Calculated properties

At the MACE-MPA-0 (machine-learned potential) level, GaMn2O6V (R3, #146) (+1.6% (0001) biaxial strain) shows a mean atomic volume of 11.0 Å³/atom.

According to PET-OMat-S (machine-learned potential), AlC2GeNb4 (P-6m2, #187) has a mean atomic volume of 14.7 Å³/atom.

At the DFT-r2SCAN level, Co5MoNbW (Amm2, #38) (remark: doubtful) shows a mean atomic volume of 12.5 Å³/atom.

As measured, unstrained BaAl2O4 (P6322) has a volume of 14.82 Å³/atom (diffraction). At the rigid-ion Morse (force field) level, BaAl2O4 (barium aluminate) (P6_322, #182) (uniaxial strain ∥ [0001]: +1.2%) shows a mean atomic volume of 14.9 Å³/atom.

At the DFT-r2SCAN level, Ag2Pd3Sn (C2/m, #12) shows a mean atomic volume of 16.5 Å³/atom.

According to rVV10, Kr (krypton) (Fm-3m, #225) has a mean atomic volume of 41.9 Å³/atom.

According to EAM (force field), Ta3Ni (Pm-3n) has a mean atomic volume of 16.5 Å³/atom.

At the DFT-PBEsol level, Cu3Mo2Pt6W (Cmmm, #65) (-1% (001) biaxial strain) shows a mean atomic volume of 14.0 Å³/atom.